Calculated properties

formula, symmetry, system, lab value, theory, atomic volume [Å³/atom]
hcp copper, P63/mmc, (0001) plane strained biaxially by -2%, unstrained Cu (Fm-3m): volume = 11.58 Å³/atom (diffraction), PET-OMAD-S (machine-learned potential), 11.0
CdCs2S2O6, R-3m, under an applied pressure of 1.5 GPa, -, MACE-MPA-0+D3(BJ) (machine-learned potential), 17.5
GaInSeTe, R3m, -, -, SevenNet-0+D3(BJ) (machine-learned potential), 29.3
K2As2SnS6, P-3, -1.5% uniaxial strain along [11-20], "unstrained K2As2SnS6 (P-3): volume = 25.59 Å³/atom (293 K, diffraction)", GGA-PBE, 26.9
Zn2PH, P-6m2, -, -, r²SCAN, 16.0
GaCdCuO3, P3m1, under an applied pressure of 8 GPa, -, r²SCAN, 10.6
Pd2GeSi, Pmc21, -, -, MACE-MPA-0 (machine-learned potential), 15.5
CaGa2S4, Cccm, -, "CaGa2S4 (P21/c): volume = 22.55 Å³/atom (270 K, diffraction)", PET-OMAD-S (machine-learned potential), 21.4